DFT results

At the PBEsol level, PtBi in Pm-3m shows a transverse speed of sound in a polycrystal of 1.162 km/s and an elastic Debye temperature of 142.7 K. In experiments on PtBi (P63/mmc), the Debye temperature is 158 K (from the low-temperature heat capacity, on a single crystal). According to PBE+U, monoclinic BaYNiF7 in C2/c, monoclinic has a largest spin moment on one atom of 1.840 μB. At the r2SCAN level, monoclinic TiCu3O4 in P2/m, monoclinic (under 3 GPa pressure) shows a net moment of 0.12 μB per atom. According to rev-vdW-DF2, monoclinic SnGe3Se4 in Pm, monoclinic (biaxial ε∥ = +1.5%, (001) plane) has a calculated band gap of 0.78 eV. According to HSE06@PBE, high-temperature clinoenstatite (MgSiO3) has a calculated band gap of 6.41 eV. In experiments on MgSiO3 (enstatite, Pbca), the band gap is 8.8 eV (300 K, normal-incidence specular reflectance). According to r2SCAN, alpha-NiS in P6_3/mmc, hexagonal (uniaxially strained by +2% along [1-100]) has a density of states within about 0.2 eV of the Fermi level of 0.621 states/eV per atom, an energy relative to the unstrained cell of 0.766 meV/atom and a uniaxial stress, positive in tension of 1.130 GPa. At the PET-MAD-S 1.6 (machine-learned potential) level, trigonal Na4PNBr2 in P3m1, trigonal shows a lowest optical phonon at the zone centre (negative if imaginary) of 44.51 cm⁻¹. At the PBEsol level, NaLiNb2O6 in R3 shows a volume of 11.4 Å³ per atom.